crystal; symmetry; system; method; remark; result; experiment
orthorhombic Sn2SrSe4; Fdd2; on the r2SCAN+rVV10 structure; G0W0@HSE06; it relaxed far from the starting structure; computed least direct gap 2.40 eV; -
rock-salt magnesium monosulfide; Fm-3m; -; r2SCAN+D4; -; formation energy -1.72 eV per atom; formation enthalpy -346 kJ/mol (298.15 K)
orthorhombic AlPd2; Pnma; -; LDA; -; volume 13.8 Å³ per atom; -
TlHgCl3; Pnma; -; SCAN; -; formation energy -0.93 eV per atom; -
xenotime thulium(III) phosphate; -; -; rVV10; without LO-TO splitting; highest zone-center phonon frequency 1001 cm⁻¹; highest zone-centre phonon 1065 cm⁻¹ (single crystal, 295 K, polarised Raman scattering)
h-holmium manganite; -; -; r2SCANh; -; "elastic constant C33 355 GPa; elastic constant C44 108 GPa; elastic constant C66 61.5 GPa"; -
rock-salt RbCl; Fm-3m; on the r2SCAN+rVV10 structure; r2SCAN+rVV10 with independent particles and G0W0's gap, at 589 nm; -; "refractive index 1.49; birefringence 0.000"; refractive index 1.4936 (cubic, at 589 nm)
orthorhombic SnGaKSe4; I222; -; MS2; -; formation energy -0.75 eV per atom; -
inverse spinel cobalt gallate; Imma; on the r2SCAN+U structure; r2SCAN+U with independent particles and HSE06's gap, at long wavelengths; -; "refractive index 1.95; birefringence 0.0201"; CoGa2O4 (spinel, Fd-3m): refractive index 2.212 (single crystal, at 300 nm, ellipsometry)
monoclinic CeTl2P2S7; P21/c; -; r²SCAN; -; volume 26.4 Å³ per atom; volume 25.06 Å³/atom (175 K, diffraction)
tetragonal CdTl4I6; P4/mnc; -; B3LYP; it relaxed far from the starting structure; volume 46.1 Å³ per atom; volume 37.20 Å³/atom (293 K, diffraction)
trirutile cobalt(II) tantalate; -; -; r2SCAN, corrected for spin-orbit coupling; -; formation energy -2.69 eV per atom; -